According to DFT (LDA), Cd₃ZnS₃Se in #160 has a calculated E_gap of 0.93 eV. At the DSH level, In5Al3N8 in Cm shows a calculated direct gap E_g,dir of 1.868 eV. In experiments on unstrained CdO (rocksalt, Fm-3m), the highest zone-centre phonon is 262 cm⁻¹ (infrared measurements). At the rev-vdW-DF2 level, CdO in Fm-3m (-2.25% biaxial strain in the (110) plane, other dimensions held) (remark: without LO-TO splitting) shows a highest phonon wavenumber at q = 0 (without LO–TO splitting) of 316 1/cm. At the PET-MAD-S 1.6 (machine-learned potential) level, K3In2I5 in C2/m shows an incompressibility of 12 GPa. At the PET-OMat-S+D3(BJ) (machine-learned potential) level, LiGaGeSeS3 in P1 shows an isotropic shear modulus μ (Hill approximation) of 17.66 GPa, a VRH-averaged elastic modulus E of 44.74 GPa, an isotropic Poisson ratio (VRH) of 0.267, a polycrystalline longitudinal elastic wave velocity v_l of 3.976 km/s, a transverse sound velocity v_t of the polycrystalline aggregate of 2.243 km/s and a Debye temperature Θ_D from the average sound velocity of 265.4 K. According to DFT-PBEsol, rhodium in #166 (remark: without LO-TO splitting) has a highest phonon wavenumber at q = 0 (without LO–TO splitting) of 236 1/cm. At the PBEsol+D3(BJ) level, CsBC in #187 shows a frequency of the lowest Γ-point optical mode (negative values denote imaginary frequencies) of 128.0 1/cm. Experimentally, unstrained CrB2 (hexagonal C32 (AlB2-type), P6/mmm) has an ordered moment of 0.5 μB (single crystal, for Cr, neutron scattering). According to r²SCAN+SOC, AlB2-type chromium diboride ([11̄00], [112̄0] shear strain component = +0.75%) has an electronic density of states near the Fermi level (within about 0.2 eV) of 0.399 states/eV per atom, a largest atomic spin magnetic moment of 2.164 Bohr magnetons and a maximum absolute local orbital moment of 0.010 Bohr magnetons. According to PET-MAD-S 1.6 (machine-learned potential), Zr₆Zn₂P in #189 has an incompressibility of 103 GPa. At the DFT-r2SCAN level, Fe₇Ga in #139 shows an electronic density of states near the Fermi level (within about 0.2 eV) of 0.517 states/eV per atom, a near-E_F spin polarization of -39.23 % and a largest atomic spin magnetic moment of 2.715 Bohr magnetons. At the DFT-PBEsol level, LaZrPd2Ge2 in P-3m1 shows a volume of 19.6 Å3/atom. At the DFT-PBEsol level, TiAg5 in P-62m shows a ρ(300 K) of 23.8 μΩ·cm. According to PET-MAD-S 1.6 (machine-learned potential), TiIrZnAl in #216 has a frequency of the lowest Γ-point optical mode (negative values denote imaginary frequencies) of 101.0 1/cm. According to DFT-r2SCAN, Sc₂ZnSb in #38 has a mass per unit volume of 5.349 g/cc, a mean distance to the closest neighbouring atom of 2.778 Å, a unit-cell edge length a of 3.992 Å, a cell length b of 4.073 Å, a c of 10.58 Å and a mean bond length between the Sc site and its 7 nearest neighbours of 2.977 Å. According to optB88-vdW, RuSn₂ in #140 (+2% biaxial strain in (110), no Poisson relaxation) has an electronic density of states near the Fermi level (within about 0.2 eV) of 0.755 states/eV per atom, a strain energy of 11.81 meV/atom and an average of the two in-plane principal stresses (tension taken as positive) of 4.231 GPa. At the DFT-HSE06 level, TaW3Mo4 in Pmmm (-0.75% biaxial strain in the (100) plane) (remark: doubtful) shows a strain energy of 3.325 meV/atom. According to DFT-HSE06, GaInSb2Te6 in Imm2 has a volume of 30.0 Å3/atom. According to DFT-PBEsol, Y₂AlGaN₄ in #12 has a frequency of the lowest Γ-point optical mode (negative values denote imaginary frequencies) of 105.7 1/cm, a ⟨ε_∞⟩ of 8.546 and a mean long-wavelength refractive index of 2.923. According to LAK, LaPtZn in P-6m2 has an electronic density of states near the Fermi level (within about 0.2 eV) of 0.617 states/eV per atom and an avg. Fermi velocity v_F of 4.755 10⁵ m/s. At the DFT-PBEsol level, TlHF₂ in #166 (-0.5% [0001] uniaxial strain) shows a volume of 19.2 Å3/atom. According to LDA+SOC, β-HgS in F-43m (+2% biaxial strain in the (001) plane) has a strain energy of 2.583 meV/atom and an average of the two in-plane principal stresses (tension taken as positive) of 0.863 GPa. At the DFT-HSE06 level, Mn2IrSn in F-43m (remark: not the ground state; without LO-TO splitting) shows a highest phonon wavenumber at q = 0 (without LO–TO splitting) of 228 1/cm. According to DFT-HSE06, Cd₂HgZnTe₄ in #156 ([0001], [112̄0] shear strain component = +4.5%) has a mean distance to the closest neighbouring atom of 2.769 Å, a shortest center-to-vertex distance in the Cd coordination polyhedron of 2.812 Å and a maximum first-shell bond length around cadmium of 2.847 Å. At the PET-OMAD-S (machine-learned potential) level, Sr2Al3 in Fdd2 shows a frequency of the lowest Γ-point optical mode (negative values denote imaginary frequencies) of 67.46 1/cm. In experiments on KTaO3 (perovskite, cubic, Pm-3m), the band gap is 3.62 eV (286 K, second of two analyses, Faraday effect). According to DFT-HSE06, potassium tantalate in #148 has a calculated E_gap of 6.16 eV. According to DFT-r2SCAN, ScInAl2O6 in P-3m1 (at 4 GPa) (remark: without LO-TO splitting) has a highest phonon wavenumber at q = 0 (without LO–TO splitting) of 820 1/cm. At the DFT-r2SCAN level, CoPtSe₄ in #10 (+3% [010] uniaxial strain) shows an electronic density of states near the Fermi level (within about 0.2 eV) of 0.289 states/eV per atom. According to DFT-HSE06, yttrium tantalate in #36 has a frequency of the lowest Γ-point optical mode (negative values denote imaginary frequencies) of 75.24 1/cm. At the DFT (LDA) level, HfGe5N8 in F-43m (remark: doubtful: it includes the strain energy of another functional's geometry) shows an E_form of -0.65 eV atom⁻¹. At the DFT-HSE06 level, TaNi₅ in #216 shows a volume of 11.5 Å3/atom. According to TM, D022 VAl3 in I4/mmm has an electronic density of states near the Fermi level (within about 0.2 eV) of 0.234 states/eV per atom and an avg. Fermi velocity v_F of 1.998 10⁵ m/s. According to DFT (LDA), Li2TaNbO6 in R3 has a volume of 10.2 Å3/atom.